DFT results

We ran HSE06 on ordered CaZr0.5Ti0.5O3 in Pmm2 and found that its calculated band gap is 4.68 eV.
We ran PBE on ordered RbTa0.5Nb0.5O3 in Fm-3m (in the unit cell of K2TaNbO6) and found that its mean NN distance is 2.180 Å and its average Rb-site bond length (12 nearest neighbors) is 2.848 Å.
We ran PBEsol on ScPb2SbO6 in Fm-3m (+3% biaxial strain in the (001) plane) and found that its strain energy is 21.16 meV atom⁻¹ and its average in-plane stress (σxx + σyy)/2 (tensile > 0) is 8.150 GPa.
When Sr2HfMnO6 in P4/mmm (uniaxially strained by +1.5% along [100]) is calculated with SevenNet-l3i5 (machine-learned potential) (remark: not the ground state), the strain energy is 2.226 meV atom⁻¹ and the uniaxial normal stress (compression negative) is 3.573 GPa.
We ran PW91 on Fe2Co3Pt7Ni2 in P4mm and found that its calculated band gap is 0.00 eV.
We ran LDA on a free-standing 2D crystal of CoBr2 (in the unit cell of CoCl2) and found that its net magnetic moment μ is 0.34 μ_B/atom.
When Ge3HfO8 in Immm is calculated with PBEsol, the average electron effective mass is 0.27 mₑ.
We ran LDA on MnBi2Te4 in R-3m (+1.5% (0001) biaxial strain) and found that its net magnetic moment μ is 0.71 μ_B/atom.
When CdHgAsCl in P3m1 is calculated with PBE, the average volume per atom is 31.7 Å³/atom.
When HfO2 in Pca21 (uniaxially strained by +3% along [100]) is calculated with PBE, the average volume per atom is 11.5 Å³/atom. In the lab, unstrained HfO2 (P21/c) shows a volume of 11.53 Å³/atom (diffraction).
When Sc2InN3 in P-3m1 (uniaxially strained by -2% along [0001]) is calculated with CHGNet 0.3.0+D3(BJ) (machine-learned potential), the average volume per atom is 11.5 Å³/atom.
When IrOTe in P3m1 is calculated with rev-vdW-DF2, the formation enthalpy is -0.06 eV atom⁻¹.
We ran LAK on LaCo3B4O12 in R32 (remark: doubtful) and found that its hole effective mass (harmonic mean over directions) is 2.631 mₑ.
We ran PBEsol on chalcopyrite AgGaSe2 in I-42d (at 1.5 GPa) and found that its calculated Eg^dir is 0.253 eV. In the lab, AgGaSe2 (chalcopyrite, I-42d) at ambient pressure shows a band gap of 1.8 eV (298 K).
When a free-standing 2D crystal of TiSn2S6 (both in-plane lattice constants changed by -0.75%) is calculated with PBE, the calculated band gap is 0.58 eV.
We ran PBE on In4As3Sb in P3m1 and found that its formation enthalpy is -0.18 eV atom⁻¹.